First-principles data

A neutral Se vacancy in NaGaSe2 (space group I4/mcm) (32-atom cell) was studied in r2SCAN, where its average displacement of first-nearest-neighbor atoms away from the defect site equals -0.249 Å and its largest atomic shift in the host crystal equals 0.310 Å.
Within rVV10, a two-dimensional crystal of S4SnZr (space group P2/m) (3-layer-thick film) is found to have an electron affinity (EA) of 6.54 eV.
sidorenkite (CMnNa3O7P) was studied in PET-OMat-S (machine-learned potential), where its volume equals 12.5 Å³ per atom. Experiment gives it a volume of 12.04 Å³/atom (diffraction).
The (001) surface of MoSi6W2 (space group C222) (film thickness 19.8 Å) was studied in PBEsol, where its average distance from each atom to its closest neighbor equals 2.514 Å, its distance between the top and bottom atomic planes of the slab equals 17.68 Å and its separation of the closest pair of atoms equals 2.427 Å.
A Vac_Pt⁰ center (next to 6 Se) in Pt2SSe2Te (space group P3m1) (calculated in a cell of 24 atoms) was studied in optB88-vdW, where its N(E) within ~0.4 eV of E_F equals 0.366 states/eV per atom.
ordered BiSb0.5As1.5 (space group Cm) was studied in revTPSS, where its N(E) within ~0.4 eV of E_F equals 0.199 states/eV per atom.
The (11-20) surface of CoCu (space group P-6m2) (film thickness 7.5 Å) was studied in MACE-MPA-0 (machine-learned potential), where its surface formation energy equals 1.81 J/m².
Within LDA, the (111) surface of Au (gold) (space group Fm-3m) (film thickness 7.2 Å) (remark: doubtful: it includes the strain energy of another functional's geometry) is found to have a surface formation energy of 1.21 J/m². When Au (fcc, Fm-3m) is measured, the mean surface energy is 1.4 J/m².